Calculated properties

[SevenNet-0+D3(BJ) (machine-learned potential)] LuScTi2O7 in C2: formation enthalpy = -3.40 eV/atom
[PBEsol] cubic SnTi3C in Pm-3m: Drude ħω_p (rms average over x, y and z) = 1.797 eV, direction-averaged ρλ = 22.77 10⁻¹⁶ Ω m², Voigt-Reuss-Hill Poisson ratio ν_VRH = 0.378, longitudinal wave velocity of the polycrystalline aggregate = 5.969 km s⁻¹, polycrystalline shear wave velocity = 2.646 km s⁻¹, Debye characteristic temperature from elastic data = 362.3 K
[PBEsol] InAl2N3 in P3m1, at 3 GPa (remark: without LO-TO splitting): highest Γ-point phonon frequency = 796 cm⁻¹
[r2SCAN] tetragonal Zn4PdHf in P4/mmm: (ρλ)_c = 18.03 10⁻¹⁶ Ω m²
[HSEsol] orthorhombic ordered Si0.25Sn0.25Ge0.5O2 in Imm2: theoretical energy band gap = 3.80 eV
[PBEsol] CsTaOBrCl3 in P1: formation enthalpy = -1.88 eV/atom
[PET-OMat-S (machine-learned potential)] orthorhombic In3SbSe2 in Immm, at 0.5 GPa (remark: without LO-TO splitting): highest Γ-point phonon frequency = 148 cm⁻¹
[SevenNet-l3i5 (machine-learned potential)] tetragonal NiSi in P4/nmm (remark: without LO-TO splitting): highest Γ-point phonon frequency = 396 cm⁻¹ [expt.: NiSi (Pnma): highest zone-centre phonon 398 cm⁻¹ (film, Raman scattering at room temperature)]
[r2SCAN] tetragonal Ni4ZrTi2Sb4 in I-42m, +3% shear strain between [100] and [001]: lowest zone-center optical phonon frequency (negative if imaginary) = 103.6 cm⁻¹
[GLLB-SC] HgZn3S2Se2 in Amm2: hole conductivity effective mass (directional harmonic mean) = 0.292 mₑ
[LDA] tetragonal CuAgTi2 in P4mm: near-Fermi-level density of states (DOS, window half-width ≈ 0.2 eV) = 0.564 states/eV per atom, average Fermi velocity = 4.004 10⁵ m/s
[r2SCAN] Y2C3N6 in C2/m (remark: without LO-TO splitting): highest Γ-point phonon frequency = 2105 cm⁻¹
[HLE17] monoclinic Co3K2CsSe6 in C2/m: hole conductivity effective mass (directional harmonic mean) = 0.750 mₑ
[r2SCAN+D3(BJ)-ATM] monoclinic Sc4SbTe4 in C2/m, -3% uniaxial strain along [001], other dimensions held: near-Fermi-level density of states (DOS, window half-width ≈ 0.2 eV) = 0.319 states/eV per atom, elastic strain energy = 6.788 meV atom⁻¹, stress along the uniaxial loading direction (positive for tension) = -2.753 GPa
[PET-OMat-S+D3(BJ) (machine-learned potential)] Li2BaSe2 in P-3m1: bulk modulus B_0 = 36 GPa
[PBEsol] trigonal ordered AlAs0.25Sb0.75 in P3m1: formation enthalpy = -0.16 eV/atom
[PBEsol] orthorhombic AgCd3Nb6 in Amm2: volume = 18.2 Å³ per atom
[PET-OMAD-S (machine-learned potential)] rhombohedral ordered Mg0.5Zn0.5Se0.75Te0.25 in R3m: G_H = 15.70 GPa, E_Hill = 42.61 GPa, single-crystal elastic constant C11 = 77.21 GPa, single-crystal elastic constant C12 = 38.68 GPa, single-crystal elastic constant C13 = 33.37 GPa, single-crystal elastic constant C33 = 80.16 GPa
[B1WC] orthorhombic ordered Ga0.5Al0.5P0.25As0.75 in Fmm2, -1.5% biaxial strain in the (001) plane: theoretical min. direct gap = 2.177 eV
[LDA] rhombohedral InCdPTe in R3m: volume = 28.3 Å³ per atom
[LDA] cubic Rb3TeF in Pm-3m, +1% biaxial strain in the (001) plane (remark: without LO-TO splitting): highest Γ-point phonon frequency = 218 cm⁻¹
[LDA] rhombohedral VN2S6 in R3 (remark: doubtful: this method may have relaxed the cell to another structure than the given one): lowest zone-center optical phonon frequency (negative if imaginary) = 99.65 cm⁻¹
[r2SCAN] CsRbY2O4 in P-6m2 (remark: without LO-TO splitting): highest Γ-point phonon frequency = 505 cm⁻¹
[HSE12s] cubic Al2RhNi in Fm-3m: theoretical energy band gap = 0.00 eV